With DFT (r2SCAN), we obtain for InNbNi (F4̄3m) an n-type DOS effective mass of 1.2 mₑ, a NC (300 K) of 3.2e+19 per cm³, an energy separation between the two lowest conduction bands of 0.71 eV, a hole mass of 0.23 mₑ, a DOS effective mass m*_DOS (holes) of 0.80 mₑ and a hole effective density of states (Nv) at 300 K of 1.8e+19 per cm³. Calculations on AuCuS₄ (P2₁/m) with DFT (r2SCAN) yield a valence-band separation Ev1 − Ev2 of 0.12 eV. Calculations on AuCu3-type ThSn3 (Pm-3m) with DFT (r2SCAN) yield a wavelength of the dip in R(λ) of 700 nm and a reflectivity at the dip wavelength of 62 %. Calculations on CLa₄SbSn (Cmcm) with DFT (r2SCAN) yield a V/N of 31.3 Å³/atom. Calculations on AlErNi (P6̄2m) with DFT (r2SCAN) yield an ε2^inter(3 eV) of 13 and an ε2^inter(5 eV) of 7.0. With DFT (r2SCAN), we obtain for Ce2CmO6 (P-3m1) a Cm magnetic moment of 5.87 μ_B. With r2SCAN+U+rVV10, we obtain for Cl₆CsMnSb (P312) a hole effective density of states (Nv) at 300 K of 1.8e+21 per cm³, a splitting between the top valence band and the next same-spin band of 0.21 eV and an energy separation between the spin-up and spin-down valence-band maxima of 0.06 eV. Calculations on H₇IO₁₀S (P1̄) with r2SCAN+rVV10 yield a V/N of 9.8 Å³/atom. Measurements on it find a volume of 10.36 Å³/atom (diffraction). Calculations on Pd₅V₄ (I4/mmm) with DFT (r2SCAN) yield a V/N of 14.4 Å³/atom. Calculations on F₆MgSn₂ (P2₁/c) with r2SCAN shifted to the HSE06 gap yield a photon energy hν at the 1 per micron onset of direct absorption of 5.38 eV, a computed offset of the absorption onset above the band gap of 0.15 eV, a photon energy hν at the 10 per micron onset of direct absorption of 5.55 eV, a direct absorption coefficient at 589 nm of 0.00 per μm and an ideal solar cell efficiency η (thickness L = 0.5 μm, direct absorption) of 0.0 %. Calculations on GeS₂Sr (Pm) with DFT (r2SCAN) yield an effective mass of conduction electrons along a direction inclined 7° to the reciprocal lattice vector a* of 0.28 mₑ, an electron effective mass me* along the b direction of 0.44 mₑ and a me* at 7° from c of 1.6 mₑ. Calculations on Ag₂Ga₄Sr₃ (C2/m) with DFT (r2SCAN) yield a minimum Ga–Ga interatomic distance of 2.57 angstrom, a nearest-neighbour Ag–Ga distance of 2.67 angstrom and a nearest-neighbour Sr–Ga distance of 3.31 angstrom. Calculations on PdRuSc₄ (P4/mmm) with DFT (r2SCAN) yield a resistivity–mean free path product along the worst axis of 60.6 ×10⁻¹⁶ Ω m². With r2SCAN+rVV10, we obtain for C20H16N4O4 (P-1) an n-type DOS effective mass of 6.9 mₑ, a NC (300 K) of 4.5e+20 per cm³, an energy separation between the two lowest conduction bands of 0.00 eV, a hole mass of 8.6 mₑ, a DOS effective mass m*_DOS (holes) of 12 mₑ and a hole effective density of states (Nv) at 300 K of 1.1e+21 per cm³. With DFT (r2SCAN), we obtain for La₄RhSi (C2/c) a width of the hyperbolic frequency range of 0.00 eV and an average interband ε₂ between 800 and 2500 nm of 41. Calculations on MnTi₂ (I4/mmm) with DFT (r2SCAN) yield an average interband ε₂ between 800 and 2500 nm of 26. Calculations on La2NiRh (Amm2) with DFT (r2SCAN) yield a V/N of 23.2 Å³/atom. With r2SCAN+U, we obtain for NiCo3O8 (Cmc21) a formation energy relative to the convex hull of 199 meV/atom and a density of 5.36 g/cc. Calculations on CaTeSe2 (P4/mmm) with r2SCAN+rVV10 yield a real permittivity ε′ at 633 nm of -14 and an imaginary part of the dielectric constant at a wavelength of 633 nm of 1.1. Calculations on MnO₆TaZr (P4₂nm) with r2SCAN+U yield a Bader volume averaged over Mn sites of 7.9 Å3, a Bader volume averaged over Zr sites of 10.1 Å3, a Bader volume averaged over Ta sites of 9.1 Å3 and a Bader volume averaged over O sites of 13.1 Å3. Calculations on CrNiV₂ (P4/mmm) with DFT (r2SCAN) yield a volume-normalized absorption cross section of a small nanosphere in water (400–700 nm) of 8.1 μm²/μm³ and a volume-normalized absorption cross section of a small nanosphere in water (700–1350 nm) of 4.6 μm²/μm³. With hybrid DFT (HSE06), we obtain for Na4Ga3Si3O12Cl (P-43n) a computed direct band gap of 6.02 eV and a computed energy gap including spin-orbit interaction of 6.02 eV. With DFT (r2SCAN), we obtain for C₃Mo₂Sc₄Si₃ (C2/c) a computed VBM–CBM gap of 0.00 eV. With DFT (r2SCAN), we obtain for Al₂NbTi₅ (I4/mmm) a free-carrier plasma frequency of 3.11 eV, a square root of the mean-square Fermi velocity of 3.07 ×10⁵ m/s, an interconnect figure of merit ρλ of 16.3 ×10⁻¹⁶ Ω m², a ħω_p,min of 1.64 eV, a maximum Drude plasma frequency of 3.63 eV and an electrical resistivity times electron mean free path (ρ·λ) for transport along the best axis of 12.2 ×10⁻¹⁶ Ω m².